DFT results

LiCuMn$_4$S$_8$ [#216] | PBE | ρ: 3.870 g/cm³ | average nearest-neighbor distance ⟨d$_{NN}$⟩: 2.311 Å | lattice constant a: 9.790 Å | average nearest-neighbor distance at the 6-coordinate Mn site: 2.347 Å
CrGa$_4$ [#12], +2% biaxial strain in the (001) plane | r2SCAN | density of states within about 0.4 eV of the Fermi energy: 0.426 states/eV per atom | largest local magnetic moment (spin contribution): 3.505 Bohr magnetons
Ba$_3$CaMg$_2$B$_3$O$_9$F$_3$ [#146] | SevenNet-0 (machine-learned potential) | ΔE$_f$: -3.0 eV atom⁻¹
ordered Cd$_{0.5}$Zn$_{0.5}$Te [#156] | PBEsol | conduction-band effective mass: 0.07 m_e
Sn2GeSiO8 [P2/m], +2.25% biaxial strain in the (001) plane, other dimensions held | HSE06@PBE | calculated bandgap: 2.3 eV
NiPtAl$_3$ [#156] | SevenNet-l3i5 (machine-learned potential) | bulk elastic modulus: 153 GPa
MnFePtNi [Pmm2], -1.5% biaxial strain in the (001) plane | PBE | longest Mn–X distance (X = first-shell neighbor): 2.864 Å | ε$_{zz}$ (z normal to the (001) plane): 1.467 %
ordered K$_{0.5}$Na$_{0.5}$I [#166] | r2SCAN0 | calculated direct band gap: 5.928 eV
SnSi11 [Cm], at 4 GPa | LAK | calculated bandgap: 0.4 eV
1T-cobalt ditelluride | rev-vdW-DF2 | atomic volume: 22 Å^3/atom; vs measured: CoTe2 (Pnnm): volume 21.60 Å³/atom (diffraction)
tetragonal SrTiO3 [I4/mcm] | vdW-DF | ΔE$_f$: -3.5 eV atom⁻¹; vs measured: SrTiO3 (cubic, Pm-3m): formation enthalpy -1684 kJ/mol, or -3.491 eV/atom
wurtzite indium(III) phosphide | HSE06 | calculated bandgap: 1.3 eV; vs measured: InP (P63mc): band gap 1.42 eV (nanostructure, 300 K, photoluminescence)
Mg$_3$S$_2$Se [#157] | LDA | conduction-band effective mass: 0.22 m_e
InNbO$_2$Te$_2$ [#4], +2% uniaxial strain along [001] | HSE06@PBE | calculated bandgap: 0.9 eV
ordered W$_{0.8}$Mo$_{0.2}$N [#187] | PET-MAD-S 1.6 (machine-learned potential) | bulk elastic modulus: 333 GPa
NbWTe4 [P-6m2] | r2SCAN+rVV10 | density of states within about 0.2 eV of the Fermi energy: 0.525 states/eV per atom
PtCo$_5$Pd$_2$ [#156] | MACE-MPA-0 (machine-learned potential) | frequency of the lowest Γ-point optical mode (negative values denote imaginary frequencies): 31.69 cm-1
Cd$_5$HgSe$_2$Te$_4$ [#156] | PET-MAD-S 1.6 (machine-learned potential) | isotropic shear modulus μ (Hill approximation): 10.69 GPa | E$_{Hill}$: 29.45 GPa | elastic modulus C$_{11}$: 54.95 GPa | elastic modulus C$_{12}$: 34.36 GPa | elastic modulus C$_{13}$: 28.67 GPa | elastic modulus C$_{33}$: 69.21 GPa
InGa3O6 [Cm], at 6 GPa | PBEsol (remark: doubtful) | lattice constant a: 11.13 Å | longest Ga–X distance (X = first-shell neighbor): 2.075 Å | (V − V$_0$)/V$_0$: -9.429 %
Ti$_2$HfCN$_2$ [#156] | PET-OMat-S (machine-learned potential) | isotropic shear modulus μ (Hill approximation): 163.4 GPa | E$_{Hill}$: 403.1 GPa | elastic modulus C$_{11}$: 465.4 GPa | elastic modulus C$_{12}$: 141.5 GPa | elastic modulus C$_{13}$: 150.6 GPa | elastic modulus C$_{33}$: 451.6 GPa
LaLuSc$_2$O$_6$ [#121] | PBE | ρ: 6.463 g/cm³ | average nearest-neighbor distance ⟨d$_{NN}$⟩: 2.132 Å | lattice constant a: 5.652 Å | cell parameter along the c axis: 8.040 Å | average nearest-neighbor distance at the 4-coordinate Lu site: 2.270 Å
ThAl2 [P6/mmm], +2.4% uniaxial strain along [0001], other dimensions held | r2SCAN | density of states within about 0.2 eV of the Fermi energy: 0.204 states/eV per atom | average v$_F$: 4.588 10⁵ m/s | ΔE vs. the undeformed cell: 4.922 meV/atom | uniaxial tensile stress (negative in compression): 2.709 GPa
Ta2Ga3 [P4/m] | PBEsol | atomic volume: 16 Å^3/atom
MgHgS2 [R3m], +3% biaxial strain in the (0001) plane | vdW-DF-cx | ΔE vs. the undeformed cell: 12.51 meV/atom | average in-plane stress (σ$_{xx}$ + σ$_{yy}$)/2 (tensile > 0): 2.720 GPa